Simulation summary

Nb2Pd (I4/mcm), biaxially strained by -2.4% in the (001) plane; optPBE-vdW; volume per atom 17.2 Å³ per atom
K2SeI4 (I4/mmm); AK13; average high-frequency dielectric constant 3.598; static refractive index n(0) averaged over directions 1.897
ZnSnP2 (P-4m2), biaxially strained by +0.8% in the (001) plane; PET-MAD-S 1.6 (machine-learned potential); lattice thermal conductivity (κxx + κyy + κzz)/3 at room temperature 41.62 W/m-K; phonon thermal conductivity perpendicular to the c-axis at room temperature 43.72 W/m-K; c-axis component of the lattice thermal conductivity tensor at room temperature 37.42 W/m-K; orientation-averaged phonon thermal conductivity at room temperature for isotopically pure material 49.67 W/m-K [experiment: unstrained ZnSnP2 (I-42d): thermal conductivity 4.2 W/(m K) (polycrystal, 300 K, flash thermal diffusivity)]
TiCu2Ga (P4/mmm); HSEsol (remark: doubtful: it relaxed to a cell whose proportions differ from the given one's by over 8%); DOS within ~0.2 eV of EF 0.683 states/eV per atom; ⟨vF⟩ 3.876 10⁵ m/s